First-principles data

| Formula | Symmetry | Method | Remark | Result | observed |
|---|---|---|---|---|---|
| orthorhombic MnLi2P4O12 | Pnma | HSE06 hybrid DFT | - | optical dielectric constant 2.51; n 1.58; birefringence magnitude 0.012; electronic zero-frequency reflectivity R(0) 0.051; αe 17.7 Å³ per formula unit | - |
| triclinic thallium antimony sulfide | - | r²SCAN and r²SCAN+rVV10 | - | optical dielectric constant 9.17; ε_ionic 37.1; n 3.03; birefringence magnitude 0.581; electronic zero-frequency reflectivity R(0) 0.254; αe 18.7 Å³ per formula unit | electronic permittivity 10.732 (300 K, refractive index dispersion) |
| 2H-tin disulfide | - | HSE06 hybrid DFT | - | optical dielectric constant 6.45; n 2.54; birefringence magnitude 0.491; electronic zero-frequency reflectivity R(0) 0.189; αe 10.7 Å³ per formula unit | electronic permittivity 7.6 (in the basal plane), refractive index 2.85 (at 589 nm, middle principal value), size of the birefringence 0.69 (CdI2 type, single crystal, at 690 nm) |
| monoclinic InTaP2O8 | C2/m | HSE06 hybrid DFT | - | optical dielectric constant 3.11; n 1.76; birefringence magnitude 0.016; electronic zero-frequency reflectivity R(0) 0.076; αe 18.7 Å³ per formula unit | - |
| BaBe2N2 | I4/mcm | r2SCAN meta-GGA | - | optical dielectric constant 5.08; ε_ionic 9.22; n 2.25; birefringence magnitude 0.075; electronic zero-frequency reflectivity R(0) 0.148; αe 9.24 Å³ per formula unit | - |
| cubic hafnium pyrophosphate (HfP2O7) | Pa-3 | r2SCAN meta-GGA | has imaginary modes | optical dielectric constant 2.66; n 1.63; birefringence magnitude 0.000; electronic zero-frequency reflectivity R(0) 0.058; αe 12.7 Å³ per formula unit; highest infrared-active longitudinal optical mode frequency 1283 cm⁻¹ | - |
| tetragonal CoRb2F4 | I4/mmm | HSE06 hybrid DFT | - | optical dielectric constant 2.18; n 1.48; birefringence magnitude 0.010; electronic zero-frequency reflectivity R(0) 0.037; αe 7.89 Å³ per formula unit | - |
| cubic Sr3B2N4 | Pm-3m | HSE06 hybrid DFT | - | optical dielectric constant 3.75; n 1.94; birefringence magnitude 0.000; electronic zero-frequency reflectivity R(0) 0.102; αe 16.9 Å³ per formula unit | - |
| tetragonal ZnHgS2 | P-4m2 | HSE06 hybrid DFT | - | optical dielectric constant 6.31; n 2.51; birefringence magnitude 0.022; electronic zero-frequency reflectivity R(0) 0.185; αe 13.8 Å³ per formula unit | - |
| orthorhombic Sr2BN2F | Pnma | HSE06 hybrid DFT | - | optical dielectric constant 3.26; n 1.81; birefringence magnitude 0.130; electronic zero-frequency reflectivity R(0) 0.083; αe 10.1 Å³ per formula unit | - |
| monoclinic InGeO3 | C2/c | r2SCAN meta-GGA | has imaginary modes | optical dielectric constant 4.39; n 2.09; birefringence magnitude 0.060; electronic zero-frequency reflectivity R(0) 0.125; αe 8.74 Å³ per formula unit; highest infrared-active longitudinal optical mode frequency 858 cm⁻¹ | - |
| Na4PuO4(OH)3·2H2O | P-1 | r²SCAN and HSE06 | - | optical dielectric constant 2.46; ε_ionic 2.97; n 1.57; birefringence magnitude 0.056; electronic zero-frequency reflectivity R(0) 0.049; αe 17.8 Å³ per formula unit | - |
| Ag2Ga2TeSe3 | C2 | r²SCAN and r²SCAN+rVV10 | - | optical dielectric constant 8.30; ε_ionic 2.64; n 2.88; birefringence magnitude 0.042; electronic zero-frequency reflectivity R(0) 0.235; αe 34.9 Å³ per formula unit | - |
| monoclinic Zr2FeNaF11 | C2/m | r²SCAN+U and HSE06 | has imaginary modes | optical dielectric constant 2.14; n 1.46; birefringence magnitude 0.017; electronic zero-frequency reflectivity R(0) 0.035; αe 14.3 Å³ per formula unit; highest infrared-active longitudinal optical mode frequency 677 cm⁻¹ | - |
| trigonal CaBa2Se3 | P-3m1 | HSE06 hybrid DFT | - | optical dielectric constant 4.86; n 2.20; birefringence magnitude 0.014; electronic zero-frequency reflectivity R(0) 0.141; αe 26.1 Å³ per formula unit | - |
| triclinic C2H5CdN3O5S | P-1 | HSE06 hybrid DFT | - | optical dielectric constant 2.43; n 1.56; birefringence magnitude 0.123; electronic zero-frequency reflectivity R(0) 0.048; αe 14.4 Å³ per formula unit | - |
| hexagonal LaHBr2 | P63/mmc | r²SCAN and r²SCAN+rVV10 | - | optical dielectric constant 4.07; ε_ionic 2.96; n 2.02; birefringence magnitude 0.230; electronic zero-frequency reflectivity R(0) 0.114; αe 12.2 Å³ per formula unit | - |
| orthorhombic NaIO2F2 | Cmcm | r2SCAN meta-GGA | - | optical dielectric constant 2.60; ε_ionic 4.77; n 1.61; birefringence magnitude 0.275; electronic zero-frequency reflectivity R(0) 0.055; αe 7.75 Å³ per formula unit | - |
| SiP2Se6 | R3 | HSE06 hybrid DFT | - | optical dielectric constant 7.70; n 2.77; birefringence magnitude 0.719; electronic zero-frequency reflectivity R(0) 0.221; αe 36.1 Å³ per formula unit | - |
| monoclinic Ga2Ge2O7 | C2/m | HSE06 hybrid DFT | - | optical dielectric constant 3.41; n 1.85; birefringence magnitude 0.048; electronic zero-frequency reflectivity R(0) 0.088; αe 13.1 Å³ per formula unit | - |
| GeSeS | P21/c | HSE06 hybrid DFT | - | optical dielectric constant 5.38; n 2.32; birefringence magnitude 0.183; electronic zero-frequency reflectivity R(0) 0.158; αe 10.9 Å³ per formula unit | - |
| BaC2S2O6F6 | C2/c | r²SCAN and r²SCAN+rVV10 | - | optical dielectric constant 2.24; ε_ionic 2.06; n 1.50; birefringence magnitude 0.030; electronic zero-frequency reflectivity R(0) 0.040; αe 16.2 Å³ per formula unit | - |
| trigonal WV2Se4S2 | P3m1 | HSE06 hybrid DFT | - | optical dielectric constant 13.5; n 3.67; birefringence magnitude 1.859; electronic zero-frequency reflectivity R(0) 0.327; αe 35.0 Å³ per formula unit | - |
| rhombohedral FeH6P3O12 | R-3c | HSE06 hybrid DFT | - | optical dielectric constant 2.28; n 1.51; birefringence magnitude 0.003; electronic zero-frequency reflectivity R(0) 0.041; αe 19.2 Å³ per formula unit | - |
| triclinic AlGa3O6 | P-1 | r2SCAN meta-GGA | - | optical dielectric constant 3.55; ε_ionic 6.78; n 1.89; birefringence magnitude 0.031; electronic zero-frequency reflectivity R(0) 0.094; αe 11.2 Å³ per formula unit | - |
| orthorhombic VTiO4 | C2221 | HSE06 hybrid DFT | - | optical dielectric constant 5.99; n 2.45; birefringence magnitude 0.259; electronic zero-frequency reflectivity R(0) 0.176; αe 10.1 Å³ per formula unit | - |
| tetragonal Zn2CdMgTe4 | I-42m | r²SCAN and r²SCAN+rVV10 | - | optical dielectric constant 6.91; ε_ionic 2.66; n 2.63; birefringence magnitude 0.005; electronic zero-frequency reflectivity R(0) 0.201; αe 39.2 Å³ per formula unit | - |
| orthorhombic BiMn2O6P | Pnma | r²SCAN+U and HSE06 | - | optical dielectric constant 3.58; ε_ionic 12.3; n 1.89; birefringence magnitude 0.118; electronic zero-frequency reflectivity R(0) 0.095; αe 14.6 Å³ per formula unit | - |
| HfSnF6 | Fm-3m | HSE06 hybrid DFT | - | optical dielectric constant 2.18; n 1.47; birefringence magnitude 0.000; electronic zero-frequency reflectivity R(0) 0.037; αe 11.5 Å³ per formula unit | - |
| orthorhombic zinc metatitanate (ZnTiO3) | Cmc21 | HSE06 hybrid DFT | - | optical dielectric constant 4.88; n 2.21; birefringence magnitude 0.135; electronic zero-frequency reflectivity R(0) 0.142; αe 7.10 Å³ per formula unit | - |
| MgSnO3 | R3c | HSE06 hybrid DFT | - | optical dielectric constant 3.61; n 1.90; birefringence magnitude 0.008; electronic zero-frequency reflectivity R(0) 0.096; αe 6.17 Å³ per formula unit | - |
| orthorhombic NbLa3O7 | Cmcm | r2SCAN meta-GGA | has imaginary modes | optical dielectric constant 4.68; n 2.16; birefringence magnitude 0.025; electronic zero-frequency reflectivity R(0) 0.135; αe 21.7 Å³ per formula unit; highest infrared-active longitudinal optical mode frequency 669 cm⁻¹ | - |